ordered Cd0.75Hg0.25Te (R3m), uniaxial [1-100] strain of +2.25%, laterally clamped / Stillinger-Weber (force field) / lowest optical phonon at the zone centre (negative if imaginary): 31.33 cm⁻¹
Pb3CdSe3Te (R3m) / PET-MAD-S 1.6 (machine-learned potential) / lowest optical phonon at the zone centre (negative if imaginary): 33.73 cm⁻¹
AlLuCO (P6_3mc) / PET-MAD-S 1.6 (machine-learned potential) / lowest optical phonon at the zone centre (negative if imaginary): 77.97 cm⁻¹ / mean lattice thermal conductivity at 300 K: 20.89 W/(m K) / lattice thermal conductivity across the c axis at 300 K: 21.99 W/(m K) / lattice thermal conductivity along the c axis at 300 K: 18.68 W/(m K) / mean lattice thermal conductivity at 300 K with a single isotope of each element: 20.91 W/(m K)
kesterite-type copper zinc tin sulfide / DFT-r2SCAN / lowest optical phonon at the zone centre (negative if imaginary): 77.14 cm⁻¹ / mean lattice thermal conductivity at 300 K: 9.485 W/(m K) / lattice thermal conductivity across the c axis at 300 K: 9.335 W/(m K) / lattice thermal conductivity along the c axis at 300 K: 9.785 W/(m K) / mean lattice thermal conductivity at 300 K with a single isotope of each element: 9.593 W/(m K) [experiment: thermal conductivity 5.1 W/(m K) (single crystal, 295 K, 3-omega method), thermal conductivity 4.72 W/(m K) (300 K)]
wurtzite InSb (P63mc), +1.5% uniaxial strain along [0001] / DFT-PBEsol / lowest optical phonon at the zone centre (negative if imaginary): 30.04 cm⁻¹
Cu3Sn (Pm-3m) / optB88-vdW / lowest optical phonon at the zone centre (negative if imaginary): 88.70 cm⁻¹
Rb3HCl2 (P-3m1) / DFT-r2SCAN / lowest optical phonon at the zone centre (negative if imaginary): 47.11 cm⁻¹ / mean electronic relative permittivity: 2.350 / long-wavelength refractive index (mean over directions): 1.533 / birefringence (extraordinary less ordinary index): 0.000
LaZnSi (lanthanum zinc silicide) (P-6m2), ε_biax = +3% in the (0001) plane, all other strains zero / PET-OMAD-S (machine-learned potential) / lowest optical phonon at the zone centre (negative if imaginary): 78.70 cm⁻¹
RhPSe (P2_13) / DFT-PBEsol / lowest optical phonon at the zone centre (negative if imaginary): 141.6 cm⁻¹ / mean lattice thermal conductivity at 300 K: 37.81 W/(m K) / mean lattice thermal conductivity at 300 K with a single isotope of each element: 39.72 W/(m K)
BaLi4As2 (barium lithium arsenide) (R-3m) / DFT-HSE06 / lowest optical phonon at the zone centre (negative if imaginary): 77.97 cm⁻¹
V2GeC (P6_3/mmc) / DFT-r2SCAN / lowest optical phonon at the zone centre (negative if imaginary): 119.5 cm⁻¹
Cd3SnSe4 (cadmium tin selenide) (I-42m), uniaxial [100] strain of +2%, laterally clamped / DFT-HSE06 / lowest optical phonon at the zone centre (negative if imaginary): 42.41 cm⁻¹